Computed values

At the RS-DDH level, CsBrF2 (R-3m) (-0.75% biaxial strain in the (0001) plane) shows a calculated VBM–CBM gap of 6.72 eV.
At the DFT (PBEsol) level, Ag2In (No. 15) shows a density of states within about 0.4 eV of the Fermi energy of 0.275 states/eV per atom.
At the HSE06 hybrid DFT level, AuPbAs (No. 156) (in the AuSnAs lattice) shows a lowest optical-branch frequency at the BZ center (negative for an imaginary mode) of 85.06 cm^-1.
According to DFT (PBEsol), K2NaNbO4 (No. 82) has a lowest optical-branch frequency at the BZ center (negative for an imaginary mode) of 84.75 cm^-1, an average ε∞ of 2.655, a zero-frequency electronic refractive index (directional average) of 1.629 and a birefringence (ne − no) of -0.016.
According to DFT (PBEsol), MgTiAuCu (No. 216) has a ρ(300 K) of 34.7 μΩ cm.
At the r2SCAN meta-GGA level, RhCu2In (P4/mmm) shows an in-plane ρ0 × λ (⊥ c) of 14.18 10⁻¹⁶ Ω m² and a ρ0λ along c of 24.68 10⁻¹⁶ Ω m².
According to DFT (PBEsol), Y2NiGe (No. 38) has a lowest optical-branch frequency at the BZ center (negative for an imaginary mode) of 111.7 cm^-1.
According to DFT (PBEsol), Pb5Se4Te (No. 12) (uniaxial strain ε = -0.75% along [001]) (remark: without LO-TO splitting) has a top zone-centre optical mode of 134 cm^-1.
At the PET-MAD-S 1.6 (machine-learned potential) level, CaMg2Al6C6 (No. 162) shows a ΔEf of -0.26 eV per atom.
According to MACE-MPA-0 (machine-learned potential), ScPt2In (No. 119) (remark: without LO-TO splitting) has a top zone-centre optical mode of 222 cm^-1.
At the DFT (PBEsol) level, YbNi4Au (F-43m) shows a spin polarization P close to the Fermi level of -51.45 % and a maximum spin magnetic moment on a single atom of 0.297 Bohr magnetons.
At the DFT-LDA level, CaCu (No. 63) (in the SrCu lattice) shows a density of states within about 0.2 eV of the Fermi energy of 0.562 states/eV per atom and a Fermi-surface average of vF of 5.401 10⁵ m/s.
At the DFT-LDA level, As2S2Te (R3m) shows a directionally averaged hole effective mass (harmonic mean) of 0.263 m_0.
According to HSEsol, RbLi2BN2 (No. 139) has a calculated smallest direct gap of 4.769 eV.
At the SevenNet-0 (machine-learned potential) level, Sr2CuInO3S (No. 129) ((001) biaxial strain, ε = +1.6%) shows a lowest optical-branch frequency at the BZ center (negative for an imaginary mode) of -80.49 cm^-1.
According to GAM, Sr4BiTe2Br (I4/mmm) (remark: doubtful) has a low-frequency dielectric constant of 16.2.
At the DFT (PBEsol) level, orthorhombic iron ditelluride (at 1.5 GPa) shows a K0 of 118 GPa.
According to r2SCAN meta-GGA, TiRh4Al3 (No. 139) (remark: without LO-TO splitting) has a top zone-centre optical mode of 375 cm^-1.
According to r2SCAN+rVV10, Zr4S2Se5Te (No. 156) (in the Sn4S2Se5Te lattice) has an average nearest-neighbor distance of 2.675 Å and an average nearest-neighbor distance at the 6-coordinate Zr site of 2.695 Å.
At the DFT (PBEsol) level, manganese selenide (No. 36) shows a highest Γ-point phonon frequency of the simulation cell of 236.9 cm^-1 and a maximum spin magnetic moment on a single atom of 4.025 Bohr magnetons.
At the r2SCAN meta-GGA level, rubidium hydrosulfide (No. 87) shows a calculated smallest direct gap of 3.982 eV.
According to r2SCAN meta-GGA, InGa3P3Sb (No. 160) ((0001) biaxial strain, ε = +1%) has a mean atomic volume of 24.0 Å3/atom.
At the DFT (PBEsol) level, Sr2Mn2OSe2F2 (I4/mmm) (remark: without LO-TO splitting) shows a top zone-centre optical mode of 405 cm^-1.
At the PBEsol+D3(BJ)+U level, SrZnO2 (R-3m) (at 6 GPa) shows a mean atomic volume of 16.3 Å3/atom. When SrZnO2 (Pnma) at ambient pressure is measured, the volume is 13.90 Å³/atom (diffraction).
According to HSE06 hybrid DFT, BaBi2O6 (P-31m) has a calculated VBM–CBM gap of 2.76 eV. As measured, it has an optical gap of 2.6 eV (diffuse reflectance).
At the r2SCAN meta-GGA level, PbSi3CGe3 (No. 38) shows a lowest optical-branch frequency at the BZ center (negative for an imaginary mode) of 52.07 cm^-1.
At the PET-MAD-S 1.6 (machine-learned potential) level, chalcopyrite zinc germanium phosphide ([100], [001] shear strain component = +2.25%) shows an E_strain of 1.860 meV/atom and a shear stress component of 1.354 GPa.
According to PET-MAD-S 1.6 (machine-learned potential), K2NaLiS2 (No. 115) has a K0 of 28 GPa.
According to DFT-LDA, AsSe4SF (P1) has a me* of 0.70 m_0.
At the HSE06 hybrid DFT level, MoTiCN (No. 160) (at 7.5 GPa) shows a density of states within about 0.2 eV of the Fermi energy of 0.277 states/eV per atom and a Fermi-surface average of vF of 6.959 10⁵ m/s.
At the DFT (PBEsol) level, CrCdAlF6 (No. 149) (remark: doubtful: it relaxed to a cell whose proportions differ from the given one's by over 8%) shows a me* of 1.54 m_0.
According to PET-OMAD-S (machine-learned potential), Cs2Sr2SbAs (P4mm) has a lowest optical-branch frequency at the BZ center (negative for an imaginary mode) of 22.14 cm^-1.